crystal, space group, case, method, remark, result, experiment
stannite Cu₂MnSnS₄, #121, ε_biax = +2.25% in the (001) plane, PBEsol, -, "density of states within about 0.2 eV of the Fermi level 0.158 states/eV per atom; spin polarisation near the Fermi level 19.70 %; largest spin moment on one atom 3.918 μB; energy relative to the unstrained cell 4.576 meV/atom; mean in-plane stress, positive in tension 1.698 GPa", "unstrained Cu2MnSnS4 (I-42m): ordered moment 4.28 μB (single crystal, for Mn, 2 K, single-crystal neutron diffraction)"
ordered GaP₀.₅As₀.₅, #156, +0.8% axial strain in the [0001] direction, GFN1-xTB (tight binding), -, volume 23 Å³/atom, -
strontium calcium titanium oxide (SrCaTi₂O₆), #65, -, HSE03, -, theoretical band gap 3.1 eV, -
Nb₂Mo₂Se₅Te₃, #6, +1.6% axial strain in the [001] direction, r2SCAN+rVV10, doubtful: the cell may not be fully relaxed, volume 24 Å³/atom, -
SnS2, -, "sheet, +4.5% biaxial strain in its plane", PBEsol+D3(BJ), -, "energy relative to the unstrained cell 40.24 meV/atom; mean in-plane stress, positive in tension 3.376 N/m", -
TaNbP2, Imm2, -, PET-OMAD-S (machine-learned potential), -, energy relative to the Pmm2 order with 25% unlike pairs -1.517 meV/atom, -
B20 CoGe, -, under 15 GPa, PBEsol, -, theoretical band gap 0.0 eV, "CoGe (P213) at ambient pressure: band gap 0 eV (metallic, no gap)"
MnAu intermetallic, #221, -, PBE, -, volume 16 Å³/atom, -
magnesium cadmium sulfide (Mg₆CdS₇), #166, -, MACE-MPA-0 (machine-learned potential), -, volume 18 Å³/atom, -
chalcopyrite MgSiP₂, #122, "[001] axis strained by +1.6%, remaining dimensions unchanged", PBEsol, without LO-TO splitting, top optical phonon 469 cm-1, -
Fe₃Co₂ intermetallic, #69, ε_biax = +1.5% in the (001) plane, PBEsol, -, "density of states within about 0.2 eV of the Fermi level 1.152 states/eV per atom; spin polarisation near the Fermi level -41.82 %; largest spin moment on one atom 2.449 μB; energy relative to the unstrained cell 4.807 meV/atom; mean in-plane stress, positive in tension 4.853 GPa", -
Ni6Ge2P, P-62m, +2% biaxial strain in the (0001) plane, SevenNet-l3i5 (machine-learned potential), -, "energy relative to the unstrained cell 1.755 meV/atom; mean in-plane stress, positive in tension 1.103 GPa", -